Simulation summary

We ran DFT-HSE06 on rhombohedral Ag1 Li1 O6 Ta2 (R3) and found that its calculated band gap is 3.86 eV.
We ran DFT-HSE06 on cubic Hg1 Ni1 (Pm-3m) and found that its calculated band gap is 0.00 eV.
When wurtzite GaP (P63mc) (-0.75% isotropic strain within the (11-20) plane) is calculated with DFT (LDA), the calculated band gap is 1.20 eV. Experiment gives GaP (wurtzite, P63mc) a band gap of 2.13 eV (nanostructure, 4 K).
We ran optB86b-vdW on Ti5C2N3 (P-6m2) and found that its calculated band gap is 0.00 eV.
When tetragonal Cd1 Mg1 S4 Zn2 (P-42m) is calculated with DFT-HSE06, the calculated band gap is 3.15 eV.
We ran DFT-PBEsol on hexagonal Au1 B1 Nb1 (P-62m) (using the NbNiB cell parameters) and found that its calculated band gap is 0.00 eV.
We ran DFT-PBEsol on trigonal As2 Ca1 La1 Pt2 (P-3m1) and found that its calculated band gap is 0.00 eV.
When Cu2InAlS3Se (P1) is calculated with DFT-PBEsol, the calculated band gap is 0.62 eV.